Within PBE, Ni₂Zr₁₈Ge₃Si (Pmmm, #47) is found to have a total magnetic moment per atom of 0.00 μB per atom.
Li₃SbNi₂O₆ (C2/c, #15) ((100) plane strained biaxially by +1.5%, remaining dimensions unchanged) was studied in PBE, where its total magnetic moment per atom equals 0.33 μB per atom.
Within PBE, magnetite (Fe₃O₄) ((001)-plane biaxial strain: +1.2%) (remark: not the ground state) is found to have a total magnetic moment per atom of 1.94 μB per atom. As measured, unstrained Fe3O4 (magnetite, Fd-3m) has a saturation moment per atom of 0.586 μB (0 K).
Within HSE06, GaFeO₃ (R32, #155) (under an applied pressure of 4 GPa) is found to have a total magnetic moment per atom of 0.00 μB per atom. When GaFeO3 (orthorhombic Pc2_1n, Pna21) at ambient pressure is measured, the saturation moment per atom is 0.09 μB (ceramic, 5 K, vibrating sample magnetometry).
Heusler AlCo₂V was studied in PBEsol, where its total magnetic moment per atom equals 0.50 μB per atom. In experiments on it, the saturation moment per atom is 0.4875 μB.
Within LDA, Th2Co17 (R-3m) is found to have a total magnetic moment per atom of 1.16 μB per atom. Experiment gives it a saturation moment per atom of 1.27 μB (Th2Zn17 type, 0 K).
Ni₂Fe₃ (P4/mmm, #123) ((001)-plane biaxial strain: +1.2%) was studied in PBE, where its total magnetic moment per atom equals 1.82 μB per atom. Experiment gives unstrained Fe0.6Ni0.4 (alloy, Fm-3m) a saturation moment per atom of 1.673 μB (5 K, SQUID magnetometry).
Within PBE, Ga₄Fe₆Li (R-3m, #166) ((0001)-plane biaxial strain: -4.5%) is found to have a total magnetic moment per atom of 1.04 μB per atom.
Within PBEsol, NbV₂RuO₈ (Cm, #8) (+2.25% uniaxial deformation along [001], cell otherwise fixed) is found to have a total magnetic moment per atom of 0.09 μB per atom.
L11 PtCo ([0001] axis strained uniaxially by -1.5%) was studied in PBE, where its total magnetic moment per atom equals 1.06 μB per atom. Experiment gives unstrained PtCo (P4/mmm) a saturation moment per atom of 1.2 μB (magnetization).
Within LDA, an atomically thin sheet of VTiS₄ (remark: doubtful) is found to have a total magnetic moment per atom of 0.00 μB per atom.
Within PBEsol, FeLiP₂O₇ (P2₁, #4) ([001] axis strained uniaxially by -3%) (remark: not the ground state) is found to have a total magnetic moment per atom of 0.45 μB per atom.
An atomically thin sheet of GeVS₂Se₂ (keeping the TiVS₂Se₂ lattice) was studied in PBEsol (remark: doubtful), where its total magnetic moment per atom equals 0.06 μB per atom.
HfCoO₃ (R3c, #161) (keeping the MnHfO₃ lattice) was studied in PBE, where its total magnetic moment per atom equals 0.00 μB per atom.
Within PBE+U, GdNi2Ga10 (Cmcm) is found to have a total magnetic moment per atom of 0.55 μB per atom.
SnAlCoMn (F-43m, #216) was studied in r2SCAN, where its total magnetic moment per atom equals 1.19 μB per atom.
Within WC, full-Heusler AlFeCo₂ is found to have a total magnetic moment per atom of 1.24 μB per atom. Experimentally, AlFeCo2 (Fm-3m) has a saturation moment per atom of 1.38 μB.
Within PBEsol, Ni₂CoFe (R3m, #160) is found to have a total magnetic moment per atom of 1.42 μB per atom.
RuLaSr₂O₆ (R-3, #148) ((11-20)-plane biaxial strain: +3%) was studied in vdW-DF, where its total magnetic moment per atom equals 0.30 μB per atom.
Within PBE+D3(BJ), ReMo₃S₅Se₃ (P3m1, #156) ((0001)-plane biaxial strain: +1.6%) is found to have a total magnetic moment per atom of 0.04 μB per atom.
Within HSEsol, NaMnVF6 (P42nm) is found to have a total magnetic moment per atom of 0.78 μB per atom.
Within PBEsol, PbFeZr2O6 (P4/mmm) (on the lattice of PbCaZr2O6) is found to have a total magnetic moment per atom of 0.40 μB per atom.
MnZn6 (Cmmm) was studied in PBEsol, where its total magnetic moment per atom equals 0.37 μB per atom.
KCrO2F (P21/m) was studied in r2SCAN, where its total magnetic moment per atom equals 0.40 μB per atom.
Al₃CuEr₂ (R-3m, #166) ([0001] axis strained uniaxially by +1.6%) was studied in LDA, where its total magnetic moment per atom equals 0.81 μB per atom.
Within RPBE, Fe2PtPd9 (P4/mmm) (on the lattice of Fe2PtNi9) is found to have a total magnetic moment per atom of 0.72 μB per atom.
Within r2SCAN, Ni₂FeAs₂O₉ (P1, #1) is found to have a total magnetic moment per atom of 0.00 μB per atom.
NbHf₄CrN₆ (P-3m1, #164) ([0001] axis strained uniaxially by +2.4%) was studied in LDA, where its total magnetic moment per atom equals 0.16 μB per atom.
Within PBE, fcc Ni is found to have a total magnetic moment per atom of 0.66 μB per atom. When Ni (Fm-3m) is measured, the saturation moment per atom is 0.62 μB (ground state).
Within PBEsol, Cu₂Ni₂Co (R3m, #160) ((0001)-plane biaxial strain: -0.75%) is found to have a total magnetic moment per atom of 0.44 μB per atom.
Within PBEsol, NiFe₂ (I4/mmm, #139) is found to have a total magnetic moment per atom of 1.78 μB per atom.
Co₂Ir (P3m1, #156) ([1-100] axis strained uniaxially by +1%) was studied in PBE, where its total magnetic moment per atom equals 0.00 μB per atom.